Computed values

Crystal & Symmetry & System & Method & Result & expt. \\
\hline
RhPt$_{12}$Ga$_{3}$ & P4/mmm & - & DFT (r2SCAN) & average volume per atom 15.0 Å^3/atom & - \\
LaScAu$_{4}$Zn$_{2}$ & R$\bar{3}$m & - & DFT (r2SCAN) & absorption cross section per unit volume of a small sphere in water from 400 to 700 nm 25 μm²/μm³; absorption cross section per unit volume of a small sphere in water from 700 to 1350 nm 3.9 μm²/μm³ & - \\
Ho$_{4}$Ni$_{2}$InGe$_{4}$ & C2/m & - & DFT (r2SCAN) & average volume per atom 19.4 Å^3/atom & volume 19.50 Å³/atom (293 K, diffraction) \\
RbPbCuBr$_{4}$ & P2$_{1}$/m & - & r2SCAN+rVV10 & E above hull 25 meV/atom; atomization energy per atom 3.12 eV atom⁻¹; mass per unit volume 5.30 g/cc; spin-orbit-corrected formation energy per atom -1.075 eV atom⁻¹ & - \\
NaTlMgBr$_{4}$ & P2$_{1}$/m & - & r2SCAN+rVV10 & formation energy from the elements -1.46 eV atom⁻¹ & - \\
SrIn2As2 & P2/m & - & r2SCAN+rVV10 & electron density-of-states effective mass 0.14 m_0; effective DOS N$_{c}$ (T = 300 K) 1.2e+18 cm⁻³; CB1–CB2 separation 0.23 eV; hole eff. mass 0.49 m_0; m*$_{DOS}$,h 0.80 m_0; effective density of states in the valence band at 300 K 1.8e+19 cm⁻³ & - \\
LaCo4Ga6 & P-6m2 & - & DFT (r2SCAN) & formation energy from the elements -0.21 eV atom⁻¹ & - \\
Mg$_{3}$UN$_{4}$ & I4/mmm & - & DFT (r2SCAN) & valence-band hole effective mass within the ab plane 5.3 m_0; hole effective mass along the c axis 0.62 m_0 & - \\
UPb3Na2Se6 & C2/m, monoclinic & - & r2SCAN+rVV10 & effective mass of holes in the [10$\bar{1}$] direction 1.2 m_0; effective mass of holes in the [101] direction 1.7 m_0; hole effective mass along b 2.5 m_0 & - \\
C$_{14}$H$_{20}$N$_{2}$O$_{3}$S & P$\bar{1}$ & - & r2SCAN+rVV10 & shortest C–H bond length 1.08 Å; shortest C–O bond length 1.21 Å; shortest C–N bond length 1.28 Å; first-neighbor distance r(C–C) 1.39 Å; shortest O–S bond length 1.43 Å & - \\
hexagonal Ta$_{2}$N & P$\bar{3}$1m & - & DFT (r2SCAN) & shortest Ta–N bond length 2.14 Å & - \\
Hf$_{6}$Co$_{5}$Ru & Immm & 99Ru nuclear gamma resonance (NGR) spectrum & DFT (r2SCAN) & Ru Mössbauer isomer shift with respect to ruthenium metal 0.17 mm/s; e²qQ for Ru -0.07 mm/s; EFG V$_{zz}$ (Ru) -0.91 ×10²¹ V/m²; EFG asymmetry parameter η at the Ru site 0.64 & - \\
Sr$_{7}$Ca$_{2}$Al$_{3}$O$_{12}$F$_{3}$ & P1 & - & DFT (r2SCAN) & m$_{e}$* at 21° from [11$\bar{1}$] 0.43 m_0; m$_{e}$* perpendicular to that axis 0.44 m_0 & - \\
Pu$_{2}$Pt & Pnma & - & DFT (r2SCAN) & average volume per atom 25.5 Å^3/atom & - \\
LaSn$_{5}$ & Immm & - & DFT (r2SCAN) & imaginary part of the dielectric constant due to interband transitions at 0.5 eV 70; imaginary part of the dielectric constant due to interband transitions at 0.75 eV 64; imaginary part of the dielectric constant due to interband transitions at 1 eV 56; imaginary part of the dielectric constant due to interband transitions at 1.25 eV 49; imaginary part of the dielectric constant due to interband transitions at 1.5 eV 41; imaginary part of the dielectric constant due to interband transitions at 2 eV 24 & - \\
Hf$_{2}$ZrIn$_{3}$ & Cmmm & - & DFT (r2SCAN) & occupation n_5d per Hf atom 3.1; Hf 5d-band center vs. E$_{F}$ (occupied states) -1.76 eV; occupation n_4d per Zr atom 3.2; Zr 4d-band center vs. E$_{F}$ (occupied states) -1.64 eV; occupation n_5s per In atom 1.0; In 5s-band center vs. E$_{F}$ (occupied states) -6.31 eV & - \\
YGa4 & Imma & - & DFT (r2SCAN) & single-crystal elastic constant C11 104 GPa; single-crystal elastic constant C12 50.5 GPa; single-crystal elastic constant C13 68.8 GPa; single-crystal elastic constant C22 128 GPa; single-crystal elastic constant C23 37.4 GPa; single-crystal elastic constant C33 134 GPa & - \\
NiAuAs$_{2}$ & P$\bar{3}$m1 & - & DFT (r2SCAN) & occupation n_3d per Ni atom 8.8; Ni 3d-band center vs. E$_{F}$ (occupied states) -2.33 eV; occupation n_5d per Au atom 9.6; Au 5d-band center vs. E$_{F}$ (occupied states) -4.75 eV; occupation n_4s per As atom 1.8; As 4s-band center vs. E$_{F}$ (occupied states) -11.24 eV & - \\
DyCu3S3 & R-3 & - & r2SCAN shifted to the HSE06 gap & refractive index at 589 nm (E ⊥ c) 3.07; refractive index at 589 nm for light polarized along c 3.29 & - \\
CuAuAl$_{2}$Se$_{4}$ & I$\bar{4}$2m & - & DFT (r2SCAN) & occupation n_3d per Cu atom 9.8; DOS-weighted average of E − E$_{VBM}$ over occupied Cu 3d states -1.71 eV; occupation n_5d per Au atom 9.7; DOS-weighted average of E − E$_{VBM}$ over occupied Au 5d states -3.42 eV; occupation n_3p per Al atom 1.6; occupation n_4p per Se atom 4.7 & - \\
C$_{6}$H$_{8}$FeN$_{10}$O$_{2}$S$_{2}$ & C2/c & - & r2SCAN+rVV10 & Bader volume averaged over Fe sites 8.8 Å³; Bader volume averaged over C sites 9.7 Å³; Bader volume averaged over O sites 17.8 Å³; Bader volume averaged over N sites 13.5 Å³; Bader volume averaged over H sites 3.7 Å³; Bader volume averaged over S sites 32.6 Å³ & - \\
Ba$_{2}$As$_{2}$O$_{7}$ & P$\bar{1}$ & - & r2SCAN+SOC & r2SCAN gap with SOC 4.40 eV & - \\
C$_{5}$H$_{7}$CdCl$_{2}$NO$_{2}$ & P2$_{1}$2$_{1}$2$_{1}$ & - & r2SCAN+rVV10 & E above hull 251 meV/atom; atomization energy per atom 4.31 eV atom⁻¹; mass per unit volume 2.26 g/cc & - \\
Ta8Co & I4/mmm & - & DFT (r2SCAN) & shortest Ta–Co bond length 2.77 Å; first-neighbor distance r(Ta–Ta) 2.81 Å & - \\